Crystal, Space group, System, Theory, Remark, Result, lab value
RbKLiBi, P2_1/m, -, DFT (PBEsol), doubtful, hole effective mass mh* harmonically averaged over directions 2.479 m₀, -
Rb2CaThTe4, P2/m, -, r2SCAN meta-GGA, without LO-TO splitting, maximum zone-center phonon frequency (no LO-TO splitting) 178 cm-1, -
In3AlAs2Sb2, Pmm2, +2% uniaxial strain along [010], GAM, -, "strain energy per atom 2.470 meV atom⁻¹; uniaxial stress (+ tensile, − compressive) 1.219 GPa", -
ZnHfN2, R-3m, -, PET-OMat-S (machine-learned potential), without LO-TO splitting, maximum zone-center phonon frequency (no LO-TO splitting) 787 cm-1, -
LaRh2Si2P, I4/mmm, -, r2SCAN meta-GGA, -, volume 19.2 Å^3/atom, -
LaNi3Rh2, Cmmm, -, r2SCAN meta-GGA, -, calculated density 9.453 g cm⁻³; average distance from each atom to its closest neighbor 2.540 Å; lattice parameter along the a axis 5.302 Å; unit cell dimension b 8.660 Å; c-axis length 3.985 Å; average of the 8 shortest interatomic distances from the Rh site 2.562 Å, -
Ta2MoCN2, Pm, -, DFT (PBEsol), -, formation enthalpy -0.77 eV per atom, -
MnFe2Al3, Cmmm, -, MACE-MPA-0 (machine-learned potential), -, highest zone-center phonon frequency of the computed cell 350.9 cm-1, -
GeS2, P42/nmc, -, rev-vdW-DF2, -, volume 22.2 Å^3/atom, GeS2 (I-42d): volume 22.88 Å³/atom (diffraction)
CdSn2As2, R-3m, -, DFT-LDA, -, bulk elastic modulus 61 GPa, -
MgGdPtGe2, I-4m2, -, HSE06 hybrid DFT, -, volume 18.8 Å^3/atom, -
LuScTe2BrCl, Pmm2, under biaxial strain of -3% in the (001) plane, r2SCAN+rVV10, -, strain energy per atom 19.40 meV atom⁻¹; half-trace of the in-plane stress tensor (compression negative) -3.414 GPa, -
Ti2NbMg, P4/mmm, -, SOGGA11, without LO-TO splitting, maximum zone-center phonon frequency (no LO-TO splitting) 250 cm-1, -
La6SnPbO4, Cmmm, -, SevenNet-0 (machine-learned potential), -, volume 23.4 Å^3/atom, -
IrRhPt10, I4/mmm, under biaxial strain of -1.5% in the (001) plane, r2SCAN meta-GGA, -, lowest optical phonon frequency at Γ (imaginary shown as negative) 44.40 cm-1, -
ordered LiAlSe0.5Te1.5, P3m1, -, optB86b-vdW, doubtful: it includes the strain energy of another functional's geometry, formation enthalpy -0.14 eV per atom, -
ordered Ga0.4Al0.6As0.4Sb0.6, R3m, 1.5 GPa, HSE12s, -, theoretical band gap Eg 1.17 eV, -
Al3PAs2, I-4m2, 1 GPa, HSE06 hybrid DFT, -, theoretical band gap Eg 2.11 eV, -
AgCNS, Pnnm, "under biaxial strain of +1.5% in the (001) plane, other dimensions fixed", DFT (PBEsol), -, theoretical band gap Eg 2.09 eV, "AgCNS (C2/c): band gap 3.4 eV (powder, nanostructure, diffuse reflectance)"
YTiSe, P4/nmm, -, r2SCAN+SOC, -, magnetization M 0.27 μ_B/atom, -
KNaPH, P3m1, -, DFT (PBEsol), -, CBM effective mass 0.27 m₀, -
ordered Mg0.4Cd0.6S0.6Se0.4, R3m, under biaxial strain of +3% in the (0001) plane, HSE06 hybrid DFT, without LO-TO splitting, maximum zone-center phonon frequency (no LO-TO splitting) 357 cm-1, -
SrInGeH, P3m1, -, r2SCAN meta-GGA, -, CBM effective mass 0.26 m₀, -
FeNi4, Immm, under biaxial strain of +3% in the (100) plane, DFT (PBEsol), -, volume 11.0 Å^3/atom, -